DFT results

When Rh3IrIn4 (space group Im-3m) is calculated with r²SCAN+rVV10, the volume is 16.4 Å³ per atom.

We ran r²SCAN+rVV10 on rhombohedral Na₂Zr₈N₉ (space group R3̄m, no. 166) and found that its volume is 13.2 Å³ per atom.

When tetragonal Ti₂WO (space group P4/nmm, no. 129) is calculated with DFT (r2SCAN), the volume is 13.0 Å³ per atom.

We ran DFT (r2SCAN) on KLiPt4Al8 (space group R-3m) and found that its volume is 18.4 Å³ per atom.

When B3AsO6 (space group Cc) is calculated with r²SCAN+rVV10, the volume is 11.6 Å³ per atom.

We ran hybrid DFT (HSE06) on orthorhombic TlSc₃O₅ (space group Pnma, no. 62) and found that its volume is 14.2 Å³ per atom.

When orthorhombic ZrGeSi (space group Cmcm, no. 63) is calculated with DFT (PBEsol), the volume is 17.0 Å³ per atom.

When cubic Mn₃Co₂₀B₆ (space group Fm3̄m, no. 225) is calculated with DFT (r2SCAN), the volume is 9.8 Å³ per atom.

We ran r²SCAN+rVV10 on cubic GaAl₃As₄ (space group P4̄3m, no. 215) and found that its volume is 22.7 Å³ per atom.

When Sc4WC4Te (space group R-3m) is calculated with DFT (r2SCAN), the volume is 14.1 Å³ per atom.

When trigonal Hf₃TaWSi₃N (space group P3̄1m, no. 162) is calculated with DFT (PBEsol), the volume is 14.8 Å³ per atom.

When trigonal Cs₆Mg₅RuBr₁₈ (space group P3̄1m, no. 162) is calculated with r²SCAN+rVV10, the volume is 31.4 Å³ per atom.

When trigonal RbTa₈C₄O₂Se₆ (space group P3̄m1, no. 164) is calculated with DFT (r2SCAN), the volume is 20.9 Å³ per atom.

When orthorhombic Ba₅Bi₂Te₂ (space group Cmcm, no. 63) is calculated with r²SCAN+rVV10, the volume is 42.5 Å³ per atom.

When trigonal K₂Hf₆N₃S₆ (space group P3̄1m, no. 162) is calculated with DFT (r2SCAN), the volume is 18.7 Å³ per atom.

We ran DFT (r2SCAN) on ZrSb2 (space group Pnma) and found that its volume is 24.3 Å³ per atom. In the lab, ZrSb2 (Pnnm) shows a volume of 24.13 Å³/atom (diffraction).

When Tl2HgCdInTa3O14 (space group C2/c) is calculated with r²SCAN+rVV10, the volume is 12.9 Å³ per atom.

When tetragonal CoPt₂Cu (space group P4/mmm, no. 123) is calculated with DFT (r2SCAN), the volume is 13.4 Å³ per atom.

When TiGe (space group P213) is calculated with DFT (r2SCAN), the volume is 16.3 Å³ per atom.

We ran DFT (r2SCAN) on rhombohedral Sr₄HfIr₂TaO₁₂ (space group R3̄, no. 148) and found that its volume is 12.8 Å³ per atom.

When cubic samarium dititanate (Sm₂Ti₂O₇) (space group Fd3̄m, no. 227) is calculated with hybrid DFT (HSE06), the volume is 12.1 Å³ per atom.

We ran DFT (r2SCAN) on cubic Mn₃GaB (space group Pm3̄m, no. 221) and found that its volume is 13.2 Å³ per atom.

We ran DFT (PBEsol) on Ni2SbTe (space group P-6m2) and found that its volume is 17.3 Å³ per atom.

We ran HSEsol on orthorhombic CsGeOF (space group Pna2₁, no. 33) and found that its volume is 24.9 Å³ per atom.

When GaAlSeS (space group P63mc) is calculated with DFT (r2SCAN), the volume is 24.1 Å³ per atom.

We ran DFT (r2SCAN) on orthorhombic ScTaGe (space group Pnma, no. 62) and found that its volume is 18.7 Å³ per atom.

When hexagonal Sc₄HC₂SbO (space group P6₃mc, no. 186) is calculated with DFT (r2SCAN), the volume is 14.4 Å³ per atom.

We ran DFT (r2SCAN) on monoclinic LuInF₆ (space group P2₁/m, no. 11) and found that its volume is 11.6 Å³ per atom.

We ran DFT (r2SCAN) on rhombohedral Ti₄GaC₃Bi (space group R3m, no. 160) and found that its volume is 13.8 Å³ per atom.

When NbW2O8 (space group P212121) is calculated with r²SCAN+U, the volume is 13.9 Å³ per atom.

We ran DFT (PBEsol) on LaNi4 (space group R-3m) and found that its volume is 14.3 Å³ per atom.

We ran r²SCAN+rVV10 on monoclinic Sc₄Hf₉S₂₄ (space group C2/m, no. 12) and found that its volume is 22.6 Å³ per atom.